DFT results

1. zinc-blende AlP (space group F-43m), +3.6% uniaxial strain along [110]: GW (G₀W₀@PBE) theoretical direct band gap 3.620 eV [experimental value: unstrained AlP (cubic, F-43m): smallest direct gap 3.6 eV (4.2 K, at Γ point)]
2. rhombohedral KNbO3: r2SCAN (remark: doubtful) theoretical direct band gap 3.644 eV
3. spinel CdAl2O4: PW91 theoretical direct band gap 2.709 eV
4. WSe3 (space group P-421m), +1.6% biaxial strain in the (001) plane, other dimensions held: GFN1-xTB (tight binding) (remark: doubtful: it relaxed to a cell whose proportions differ from the given one's by over 8%) theoretical direct band gap 0.910 eV
5. β-Ge3N4 (space group P6_3/m): WC theoretical direct band gap 2.115 eV
6. orthorhombic Al2 As2 Ga1 P1 (space group Imm2), on the lattice of InAl2PAs2: HSE06@PBE theoretical direct band gap 1.768 eV
7. K4CdP2 (space group R-3m), +0.8% uniaxial strain along [11-20]: PBEsol theoretical direct band gap 0.950 eV
8. rhombohedral Al1 Ga2 In1 Sb4 (space group R3m): r2SCAN (remark: doubtful: the gap is so narrow that the bands may be crossed or inverted) theoretical direct band gap 0.037 eV
9. RbCl (space group P63/mmc): GW (G₀W₀@PBE) theoretical direct band gap 7.516 eV [experimental value: RbCl (NaCl type, Fm-3m): band gap 8.2 eV]
10. NaSr3BiO6 (space group R-3c): PBE0@PBE theoretical direct band gap 4.185 eV
11. rhombohedral Bi2 O6 Pb1 Ti1 (space group R3), +1% biaxial strain in the (0001) plane: LDA theoretical direct band gap 2.308 eV
12. monoclinic Ge1 Ru2 Si1 (space group P2_1): GW (G₀W₀@PBE) (remark: doubtful: the k-points may have missed a band edge, or a crossing of bands) theoretical direct band gap 0.448 eV [experimental value: RuSi0.5Ge0.5 (alloy, P213): band gap 0.2 eV (electrical transport)]
13. rhombohedral Li2 O6 Ti1 W1 (space group R3), at 6 GPa: HSEsol theoretical direct band gap 5.005 eV
14. α-CsPbI3: PBEsol theoretical direct band gap 1.201 eV
15. Y2ScInN4 (space group Pmmm), +4.5% shear strain between [100] and [010]: PBE theoretical direct band gap 0.538 eV
16. HfPtSe4 (space group P2/m): r2SCAN+rVV10 theoretical direct band gap 0.662 eV